- hexagonal diamond silicon [P6_3/mmc, No. 194], -1.5% biaxial strain in the (0001) plane: CAM-B3LYP computed VBM–CBM gap 3.78 eV; vs experiment: unstrained Si (4-layer polytype, P63/mmc): band gap = 1.2 eV (optical transmission)
- LiAgCdSiSe3Te [P1]: DD-r²SCANH computed VBM–CBM gap 2.17 eV
- Hf3N4 [C2/m], -1.5% biaxial strain in the (001) plane: HSE computed VBM–CBM gap 1.81 eV; vs experiment: unstrained Hf3N4 (cubic (c-Hf3N4), I-43d): band gap = 1.8 eV
- cubic ScNbRh4 [F-43m, No. 216]: HSE computed VBM–CBM gap 0.00 eV
- monoclinic TlNbOBr4 [C2, No. 5]: LDA computed VBM–CBM gap 0.98 eV
- orthorhombic Pt2Cu3Ag3 [Fmmm, No. 69]: HSE computed VBM–CBM gap 0.00 eV
- L21 TaNi2Ga: HSE12s computed VBM–CBM gap 0.00 eV
- Ba2ScVO6 [Fm-3m]: HSE computed VBM–CBM gap 2.75 eV
- orthorhombic Si2Ge3C [Imm2, No. 44], -0.5% biaxial strain in the (001) plane: GGA-PBEsol computed VBM–CBM gap 0.00 eV
- cubic InGeSb [P2_13, No. 198], on the lattice of AuGeSb: r²SCAN computed VBM–CBM gap 0.00 eV
- rhombohedral K4CdP2 [R-3m, No. 166]: HSE computed VBM–CBM gap 1.49 eV
- γ-CsPbI3 [Pnma], -0.8% uniaxial strain along [100]: r²SCAN computed VBM–CBM gap 2.87 eV
- tetragonal HfZrCO [P4/mmm, No. 123]: SCAN computed VBM–CBM gap 0.00 eV
- tetragonal Pd2Au2Sn [I4/mmm, No. 139], on the lattice of Pd2Au2Al: HSE computed VBM–CBM gap 0.00 eV
- rhombohedral In6AlSb7 [R3m, No. 160]: HSE computed VBM–CBM gap 0.52 eV
- trigonal Co2Zn2Ge [P-3m1, No. 164], -2.4% uniaxial strain along [11-20], other dimensions held: HSE computed VBM–CBM gap 0.00 eV
- orthorhombic Sc3GaN4 [Cmmm, No. 65], -0.5% biaxial strain in the (010) plane: SOGGA computed VBM–CBM gap 0.33 eV
- orthorhombic yttrium orthoaluminate (YAlO3) [Imma, No. 74], -3% uniaxial strain along [100]: DD-r²SCANH+SOC computed VBM–CBM gap 7.21 eV
- B3 magnesium selenide, +2.25% biaxial strain in the (111) plane: GW (G0W0@HSE06) computed VBM–CBM gap 4.33 eV; vs experiment: unstrained MgSe (zincblende, F-43m): band gap = 4.0 eV
- cubic perovskite SrFeO3 [Pm-3m], +1.5% biaxial strain in the (110) plane: GGA-PBEsol computed VBM–CBM gap 0.00 eV; vs experiment: SrFeO3 (Pm-3m): band gap = 0.0 eV (film, ellipsometry)
- clausthalite (lead selenide): HSE computed VBM–CBM gap 0.78 eV; vs experiment: band gap = 0.28 eV (cubic, direct)
- cubic lutetium pyrosilicate (Lu2Si2O7) [Fd-3m, No. 227]: HSE computed VBM–CBM gap 6.99 eV; vs experiment: Lu2Si2O7 (C2/m): optical gap = 7.15 eV (10 K, exciton peak in synchrotron VUV luminescence excitation)
- rhombohedral lanthanum aluminate [R-3c, No. 167], +2% uniaxial strain along [11-20]: HSE computed VBM–CBM gap 4.99 eV; vs experiment: unstrained LaAlO3 (R-3c): band gap = 5.6 eV (single crystal, optical measurement)
- orthorhombic phosphorus trioxide (P2O3) [Fdd2, No. 43]: HISS computed VBM–CBM gap 5.94 eV
- orthorhombic WTiMo2Te8 [Pmm2, No. 25], at 2 GPa: HSE03+SOC computed VBM–CBM gap 0.00 eV
- rhombohedral silver indium selenide (AgInSe2) [R-3m, No. 166], +1.5% uniaxial strain along [1-100]: HSEsol computed VBM–CBM gap 0.25 eV; vs experiment: unstrained AgInSe2 (chalcopyrite, I-42d): band gap = 1.24 eV
- BaSrRu4P4 [Cmmm]: HSE computed VBM–CBM gap 0.00 eV
- monoclinic In2Al2N3As [C2, No. 5]: HSE03 computed VBM–CBM gap 0.73 eV
- tetragonal WGe [P4/nmm, No. 129]: GW (G0W0@PBEsol) computed VBM–CBM gap 0.00 eV
- cubic CoPdAs [F-43m, No. 216]: HSE computed VBM–CBM gap 0.00 eV
- monoclinic AlGaSb2O8 [P2, No. 3], +0.5% biaxial strain in the (001) plane: r²SCAN computed VBM–CBM gap 2.60 eV
- orthorhombic Sc2GaP [Cmcm, No. 63]: HISS computed VBM–CBM gap 0.00 eV